We ran r²SCAN on AlLaSn (I4/mmm, #139) and found that its ΔEf is -0.61 eV/atom. When AsPS3 (Pc, #7) is calculated with PET-OMAD-S+D3(BJ) (machine-learned potential) (remark: doubtful: it relaxed to a cell whose proportions differ from the given one's by over 8%), the ΔEf is -0.25 eV/atom. When Ti2W2C3 (Imm2) is calculated with MS1 (remark: doubtful: it includes the strain energy of another functional's geometry), the ΔEf is -0.38 eV/atom. When Hf2TiMnAl3 (P6mm, #183) is calculated with mBEEF (remark: doubtful), the ΔEf is -0.32 eV/atom. When Sc3InYN5 (Imm2) is calculated with HSE, the ΔEf is -1.52 eV/atom. When Zr2In (P63/mmc, #194) is calculated with GAM, the ΔEf is -0.23 eV/atom. We ran OFR2 on SrCaZnAs2 (Cmc21, #36) (remark: doubtful: it includes the strain energy of another functional's geometry) and found that its ΔEf is -1.09 eV/atom. When CoFe7 (Fm-3m, #225) is calculated with GGA-PBEsol (remark: doubtful), the ΔEf is 0.06 eV/atom. We ran GGA-PBEsol on Ba2AlO3Cl (P4/nmm) and found that its ΔEf is -2.84 eV/atom. When BeCuAgSiS4 (I-4, #82) is calculated with BEEF-vdW, the ΔEf is -0.56 eV/atom. When GeP (R3m, #160) is calculated with r2SCAN-L (remark: doubtful: it includes the strain energy of another functional's geometry), the ΔEf is -0.01 eV/atom. When GeP (C2/m) is measured, the formation enthalpy is -21 kJ/mol (298.15 K). We ran DFT-LDA on CsInCl2 (R-3m, #166) and found that its ΔEf is -1.52 eV/atom. We ran r2SCAN+rVV10 on BiSb3S4Se2 (Cm, #8) (remark: doubtful: it includes the strain energy of another functional's geometry) and found that its ΔEf is -0.34 eV/atom. When BaMg2Cu2 (I4/mmm) is calculated with GGA-PBEsol, the ΔEf is -0.01 eV/atom. When TaNbMo3 (I4mm, #107) is calculated with GGA-PBEsol, the ΔEf is -0.16 eV/atom. We ran BEEF-vdW on Cd3Sb2S4Te2 (R-3m, #166) and found that its ΔEf is -0.39 eV/atom. When Mg2CuInS4 (I-42m, #121) is calculated with PET-MAD-S 1.6 (machine-learned potential), the ΔEf is -1.16 eV/atom. When Pt4SiGe3 (Pmm2) is calculated with HSE, the ΔEf is 0.35 eV/atom. We ran HSE on Hf2NbAlC4 (Pmmm, #47) and found that its ΔEf is -0.54 eV/atom. We ran rVV10 on BiTeI (C2/m, #12) and found that its ΔEf is -0.49 eV/atom. Experimentally, BiTeI (P3m1) has a formation enthalpy of -82.58 kJ/mol (298 K, EMF data of Aliev and Babanly 2008). We ran PET-MAD-S 1.6 (machine-learned potential) on Mg3HgZn4S8 (P3m1, #156) and found that its ΔEf is -1.14 eV/atom. We ran HSE on RbSnP (R3m) and found that its ΔEf is -0.35 eV/atom. We ran PET-OMat-S (machine-learned potential) on PdNi8 (I4/mmm, #139) and found that its ΔEf is 0.02 eV/atom. When CsKH2Cl4 (I422, #97) is calculated with HSE, the ΔEf is -1.33 eV/atom.